- Hf3Cr3C4 [P3m1]: PBEsol theoretical band gap Eg 0.00 eV
- PbCdSn2S4 (lead cadmium tin sulfide) [C2/m], under biaxial strain of -0.75% in the (100) plane: MACE-MPA-0 (machine-learned potential) elastic strain energy 0.494 meV/atom, average in-plane normal stress (+ tensile, − compressive) -0.419 GPa
- MgTe (magnesium telluride) [P63mc], uniaxial strain ε = +3% along [11-20]: HSE06@PBE theoretical smallest direct gap 3.146 eV; vs experiment: unstrained MgTe (F-43m): band gap 3.6 eV
- ordered Mg0.5Zn0.5O [P4/mmm], under biaxial strain of +1% in the (001) plane: PBE elastic strain energy 1.389 meV/atom, average in-plane normal stress (+ tensile, − compressive) 2.372 GPa
- Mg3BiPAs2 [P-6m2]: r2SCAN volume 29.5 Å3/atom
- PNbS4 [I-4], under biaxial strain of +1% in the (001) plane: r2SCAN lowest Γ-point phonon frequency excluding acoustic modes (imaginary reported as negative) 109.8 cm⁻¹
- C14 Laves phase TaCo2, spin polarisation off: RPBE D(E) averaged from about 0.4 eV below to about 0.4 eV above EF 1.443 states/eV per atom
- HfVO4 [Pmmn], at 8 GPa: SevenNet-0 (machine-learned potential) volume 10.3 Å3/atom
- TiTa4NbC6 (titanium tantalum niobium carbide) [Cm]: PBE D(E) averaged from about 0.4 eV below to about 0.4 eV above EF 0.322 states/eV per atom
- Li2SnGa2As [P3m1]: PBEsol theoretical density 5.045 g/cm3, mean nearest-neighbor separation 2.714 Å, cell parameter a 4.508 Å, c-axis length 6.489 Å, average nearest-neighbor distance at the 10-coordinate Sn site 2.959 Å
- Pb5Sn2S5Se2 [R3m], +3% biaxial strain in the (10-10) plane: LDA elastic strain energy 12.52 meV/atom, average in-plane normal stress (+ tensile, − compressive) 2.409 GPa
- AgCuCl2 (silver copper chloride) [P4/mmm]: PBEsol (remark: doubtful: it includes the strain energy of another functional's geometry) E_f -0.26 eV atom⁻¹